tetragonal BaO2 (I4/mmm), +1.5% uniaxial strain along [110] by PET-OMat-S (machine-learned potential) -> volume per atom 17 A^3/atom [expt.: unstrained BaO2 (I4/mmm): volume = 16.52 Å³/atom (diffraction)]
Si2TeO3 (C2) by PBE -> mh* (harmonic average over directions) 1.455 m_0